Within LDA+U+SOC, SrEuAu4Sn4 (P4mm) is found to have a magnetization M of 0.7 Bohr magnetons per atom.

COSe (R3m) (fixed COS cell) was studied in LDA, where its electron effective mass equals 1.00 m_0.

PrTiGe (P4/nmm) (+1.6% biaxial strain in the (100) plane) was studied in PBEsol, where its lattice parameter c equals 7.875 Å, its density equals 6.821 g/cc, its nearest-neighbor distance averaged over all atoms equals 2.795 Å, its shortest Ti–neighbor distance in the first coordination shell equals 2.681 Å, its maximum first-shell Ti–neighbour separation r_max equals 2.845 Å and its strain perpendicular to the (100) plane equals -2.801 %. In experiments on unstrained PrTiGe (P4/nmm), a = 4.117, c = 7.872 Å (diffraction).

Within r2SCAN, SbTeO (I4/mmm) is found to have a D(E) averaged from about 0.2 eV below to about 0.2 eV above EF of 0.157 states/eV per atom.

Pb5STe4 (Imm2) was studied in vdW-DF3-opt1, where its computed VBM–CBM gap equals 0.7 eV.

B5PN2Sb2 (Imm2) was studied in mBEEF, where its enthalpy of formation equals 0.5 eV/atom.

VMoSiC3 (P3m1) was studied in r2SCAN, where its D(E) averaged from about 0.2 eV below to about 0.2 eV above EF equals 0.460 states/eV per atom.

Within HSE06, KTlI2 (R-3m) (at 6 GPa) is found to have a volume per atom of 35 A^3/atom.

Within PBEsol, CaLu3Se4 (Cmmm) is found to have a volume per atom of 22 A^3/atom.

Within r2SCAN, LiAgB2S4 (I-4) is found to have an electron effective mass of 0.44 m_0.

Within PBEsol, ScTiNb2Si2 (Ima2) is found to have a computed VBM–CBM gap of 0.0 eV.

Within SCAN, Sb2Te3 (R-3c) (+2% uniaxial strain along [1-100]) is found to have an E_strain of 0.198 meV per atom and a uniaxial normal stress (compression negative) of 0.282 GPa.

Within HSE06+D3, InGaTeS (Pm) (Pm order with 0% unlike pairs) is found to have a cell length a of 6.939 Å, a lattice constant b of 3.976 Å, a lattice parameter c of 8.713 Å, a density of 4.910 g/cc and a nearest-neighbor distance averaged over all atoms of 2.538 Å.

Within HSE06, Mg2CoCu3O6 (Pm) (magnetic ordering: UUD) (remark: doubtful: the run may have ended in a false, metastable or unconverged electronic or spin state) is found to have a computed VBM–CBM gap of 0.5 eV.

Na2SnMoN4 (I-4) was studied in LDA (remark: doubtful), where its mh* (harmonic average over directions) equals 2.060 m_0.

Within r2SCAN+rVV10, dicobalt arsenide (Co2As) (I4/mmm) is found to have a volume per atom of 12 A^3/atom. When Co2As (P-62m) is measured, the volume is 12.40 Å³/atom (diffraction).

TaNb3Pt8 (Immm) was studied in HSE12s, where its volume per atom equals 16 A^3/atom.

Within HSE06, Zr2CoNiSb2 (P-4m2) is found to have a computed VBM–CBM gap of 0.0 eV.

Fe2CoPt3Ni2 (R3m) was studied in PBEsol, where its magnetization M equals 1.2 Bohr magnetons per atom.

Ga2AlAs2Sb (P3m1) was studied in PBEsol, where its enthalpy of formation equals -0.2 eV/atom.

Within HSE06, Pd6Co (C2/m) is found to have a computed VBM–CBM gap of 0.0 eV.

C18H10Cl2 (P-1) (at 4 GPa) was studied in rev-vdW-DF2, where its mh* (harmonic average over directions) equals 1.940 m_0.

PbBiSe2F (P4/nmm) was studied in PBEsol, where its frequency of the lowest Γ-point optical mode (negative values denote imaginary frequencies) equals 24.19 1/cm, its strong-absorption onset (α = 10 μm⁻¹) equals 1.088 eV, its optical reflectivity at a wavelength of 589 nm equals 49.41 %, its index of refraction at 589 nm equals 3.512, its absorption index k at 589 nm equals 2.721 and its index of refraction at 193 nm equals 1.073.

Within MACE-MPA-0 (machine-learned potential), Ti3W3C4 (P3m1) is found to have an enthalpy of formation of -0.2 eV/atom.

Ga6AsBi5 (C222) was studied in PET-MAD-S 1.6 (machine-learned potential), where its shear modulus (VRH average) equals 26.82 GPa, its polycrystalline Young's modulus (Hill) equals 67.16 GPa, its ν (Hill average) equals 0.252, its speed of sound (longitudinal, polycrystalline) equals 3.399 km s⁻¹, its isotropic aggregate VS equals 1.957 km s⁻¹ and its Debye temperature ΘD from the average sound velocity equals 207.3 K.

Ba8LaYSe10 (P4) was studied in MACE-MPA-0 (machine-learned potential), where its enthalpy of formation equals -2.0 eV/atom.

ZnInAsSe (R3m) was studied in PBEsol, where its compression modulus equals 58 GPa.

Within r2SCAN, MnFe3PtNi3 (Imm2) is found to have a D(E) averaged from about 0.2 eV below to about 0.2 eV above EF of 0.606 states/eV per atom, a near-EF spin polarization of -55.22 % and a largest local magnetic moment (spin contribution) of 3.693 μB.

MnPd5Sb (P4/mmm) was studied in LDA, where its enthalpy of formation equals -0.3 eV/atom.

Within PBEsol, Hf3V4N7 (C2/m) (on the lattice of Hf3Nb4N7) is found to have a Debye temperature ΘD from the average sound velocity of 514.2 K.

LaScPtPdZn4 (Amm2) was studied in r2SCAN+rVV10, where its volume per atom equals 18 A^3/atom.

Ti2Cu3 (P4/nmm) was studied in PBEsol, where its volume per atom equals 13 A^3/atom. In the lab, Ti2Cu3 (P4/nmm) shows a volume of 13.67 Å³/atom (diffraction).